Calculated properties

[MACE-MPA-0 (machine-learned potential)] In2 La1 Pd9 [P4/mmm], Vac(Pd)^0 (site 1 of 4), 24-atom simulation cell, with respect to the elemental phases: formation enthalpy = 1.22 eV
[r2SCAN+rVV10] Mg1 Rh2 [P63/mmc]: computed VBM–CBM gap = 0.00 eV
[OFR2] FePt [C2/m]: mean density of states in a window of roughly ±0.2 eV centred on EF = 0.679 states/eV per atom, mean magnitude of the group velocity on the Fermi surface = 3.874 10⁵ m/s, DOS spin polarization near EF = -49.49 %, largest single-site spin moment (m_max) = 2.954 μ_B [experiment: FePt (P4/mmm): ordered moment = 2.8 μB (for Fe)]
[r2SCAN+rVV10] Mo3 S7 Sn1 Te1 [P3m1], Sb(Mo) (site 1 of 3), 16.7% Sb-doped: lattice parameter a = 3.365 Å, lattice constant c = 25.17 Å, mean dopant–neighbour distance over the 6 closest atoms = 2.611 Å, ΔV/V (per-atom volumes) = 2.936 %
[DFT-HSE06] Ga1 In3 S1 Se3, Se(S)^0 in a sheet, 32 atoms per supercell: distance between the outermost atomic planes = 5.352 Å, mean radial displacement of the defect's first coordination shell (positive outward) = 0.030 Å, largest displacement of a host atom = 0.048 Å
[DFT-HSE06] AgIn8 [I4/mmm], (100) surface, 19.6 Å film: work function = 3.89 eV
[WC] La1 Lu4 N6 Y1 [C2] (remark: doubtful: it includes the strain energy of another functional's geometry): enthalpy of formation = -2.05 eV atom⁻¹
[DFT-HSE06] USi [Pnma]: computed VBM–CBM gap = 0.00 eV